Computed values

When In3Al3P2As4 [P3m1] is calculated with MACE-MPA-0 (machine-learned potential), the volume is 25 Å³/atom.
We ran DFT-PBEsol on orthorhombic SnCuAg2 [Pmmm, #47] and found that its volume is 17 Å³/atom.
When bcc tantalum (+2.4% uniaxial strain along [111]) is calculated with DFT-PBEsol, the volume is 18 Å³/atom. Experiment gives unstrained Ta (Im-3m) a volume of 18.06 Å³/atom (diffraction).
When rhombohedral Ga3InBSb5 [R3m, #160] is calculated with DFT-HSE06, the volume is 28 Å³/atom.
We ran MACE-MPA-0 (machine-learned potential) on LaScNi2Al4 [Amm2] and found that its volume is 18 Å³/atom.
We ran DFT-r2SCAN on rhombohedral SrBaF2 [R-3m, #166] (+1.5% biaxial strain in the (0001) plane) and found that its volume is 29 Å³/atom.
When SrAuZn3 [I4mm] is calculated with DFT-r2SCAN, the volume is 21 Å³/atom.
We ran DFT-PBEsol on Ta2NbC2Si [I4mm] and found that its volume is 14 Å³/atom.
When FeCo2Sb [I4/mmm] (-0.5% biaxial strain in the (001) plane) is calculated with CHGNet 0.3.0 (machine-learned potential), the volume is 13 Å³/atom.
We ran DFT-PBEsol on rhombohedral NiPdO2 [R-3m, #166] and found that its volume is 10 Å³/atom.
We ran DFT-r2SCAN on monoclinic Cu4Cs4Te3Se [Cm, #8] (-1.5% uniaxial strain along [100]) and found that its volume is 41 Å³/atom.
We ran DFT (LDA) on BaSrZnF6 [Imm2] and found that its volume is 14 Å³/atom.